Computed values

InSbTeSe2, isolated sheet
functional: GGA-PBEsol
calculated VBM–CBM gap: 0.48 eV

ScSbSTe2 (space group Cm)
functional: HSEsol
remark: doubtful: the step to a band edge, which was taken from another method's bands, may not hold here
calculated VBM–CBM gap: 0.43 eV

FeNiB2 (space group Pmn21), (010) surface, 10.2 Å film
functional: GGA-PBE
remark: doubtful
calculated VBM–CBM gap: 0.00 eV

W (tungsten), (110) surface, t_film = 11.2 Å
functional: WC
calculated VBM–CBM gap: 0.00 eV
expt.: bulk W (Im-3m): band gap 0 eV (a metal, no gap)

ZnCl2 (zinc chloride) (space group R-3m), isolated sheet, 3-layer stack
functional: DFT-LDA
calculated VBM–CBM gap: 4.00 eV

YLu3O6 (space group R3)
functional: HSE06@PBE
calculated VBM–CBM gap: 6.31 eV

Ba2IrO4 (barium iridium oxide) (space group I4/mmm), (001) surface, t_film = 19.6 Å
functional: r²SCAN
calculated VBM–CBM gap: 0.00 eV
expt.: Ba2IrO4 (I4/mmm): band gap 0.11 eV (film, 295 K, optical absorption edge)

Al4P3As (space group R3m), (11-20) surface, 7.9 Å film
functional: HSE06+D3(BJ)
calculated VBM–CBM gap: 2.05 eV

TiO2 (titanium dioxide) (space group Pnma)
functional: GGA-PBEsol
calculated VBM–CBM gap: 3.09 eV
expt.: TiO2 (TiO2(B)): band gap 3.0 eV (n-type)

Ag-In compound AgIn, (100)-oriented film, roughly 7 angstroms thick, using the ordered phase's crystallographic axes, outermost indium atoms replaced by aluminum
functional: r²SCAN
calculated VBM–CBM gap: 0.00 eV

Ba2ScTaS6 (barium scandium tantalum sulfide) (space group R-3), (11-20) surface, t_film = 10.6 Å
functional: HSE
calculated VBM–CBM gap: 1.66 eV

paraguanajuatite (bismuth(III) selenide), isolated sheet, 2-layer stack
functional: PBE+D3
calculated VBM–CBM gap: 0.60 eV
expt.: Bi2Se3 (tetradymite-type, 6 quintuple layers, R-3m): optical gap 0.5 eV (few layers, film, 6 layers, optical absorption)

ZnSiN2 (zinc silicon nitride) (space group R3m), (11-20) surface, t_film = 4.6 Å
functional: DFT-LDA
calculated VBM–CBM gap: 1.07 eV

Li3PSe4 (lithium tetraselenophosphate) (space group I-42m), (100) surface, t_film = 8.9 Å
functional: HSE
calculated VBM–CBM gap: 2.13 eV

Cs4BiNbBr3Cl9 (space group Cm)
functional: HSE06@PBE
calculated VBM–CBM gap: 1.79 eV

InP (indium phosphide), (110)-oriented film, around 8 Å in thickness
functional: PBE+D3
calculated VBM–CBM gap: 1.33 eV

Sc3InO6 (scandium indium oxide) (space group Pc)
functional: HSE
calculated VBM–CBM gap: 5.44 eV

HfO2 (hafnia) (space group C2/m), (100) surface, t_film = 6.3 Å
functional: r²SCAN
calculated VBM–CBM gap: 3.67 eV
expt.: bulk HfO2 (amorphous): band gap 5.7 eV (electron energy loss spectroscopy)

Mg3H2Cl4, (100) film, about 7 Å thick (on the ordered crystal's own axes), with I for the outermost Cl
functional: PBE+D3(BJ)
calculated VBM–CBM gap: 2.48 eV

L12 Ni3Pd
functional: r²SCAN
calculated VBM–CBM gap: 0.00 eV

In2AlP3 (indium aluminum phosphide) (space group P3m1), (11-20) surface, t_film = 6.1 Å
functional: HSE06@PBE
calculated VBM–CBM gap: 1.27 eV

TaWTe3S, isolated sheet
functional: DFT-LDA
calculated VBM–CBM gap: 0.00 eV

zinc-blende silicon carbide, (110) surface, 4.6 Å film with H-terminated surfaces
functional: GGA-PBE
calculated VBM–CBM gap: 2.72 eV
expt.: bulk SiC (3C, F-43m): band gap 2.4 eV (indirect, low temperature)

Sn3ZnO4 (space group I4mm), sheet, 2 layers
functional: PBE0@PBE
calculated VBM–CBM gap: 2.94 eV

Ba2SnPbO6 (barium tin lead oxide), (100)-oriented film, around 9 angstroms thick, outermost oxygen swapped out for sulfur
functional: GGA-PBEsol
remark: doubtful: the gap is so narrow that the bands may be crossed or inverted
calculated VBM–CBM gap: 0.11 eV

Sb5As3 (space group R3m)
functional: GGA-PBE
calculated VBM–CBM gap: 0.00 eV

MgHg2STe2 (space group P3m1), (11-20) surface, t_film = 8.9 Å
functional: HSE
calculated VBM–CBM gap: 1.85 eV

Sr-Hf-Pt-Bi compound SrHfPt2Bi2 (space group R3m)
functional: GGA-PBEsol
calculated VBM–CBM gap: 0.00 eV

HfSnS4 (hafnium tin sulfide) (space group Imma)
functional: GGA-PBEsol
calculated VBM–CBM gap: 0.25 eV

orthorhombic germanium selenide, isolated sheet, 4-layer stack
functional: HSE06@PBE
calculated VBM–CBM gap: 1.31 eV
expt.: GeSe (Pnma): band gap 1.26 eV (nanostructure, 4 layers, diffuse reflectance)

beta-gallium(III) oxide (space group C2/m), (100) surface, t_film = 11.9 Å
functional: r²SCAN
calculated VBM–CBM gap: 2.86 eV
expt.: bulk Ga2O3 (β, C2/m): optical gap 4.7 eV (single crystal, (100) face, UV transmission)

ZrTa2C3 (zirconium tantalum carbide) (space group Immm), (001) surface, t_film = 19.3 Å
functional: optB86b-vdW
calculated VBM–CBM gap: 0.00 eV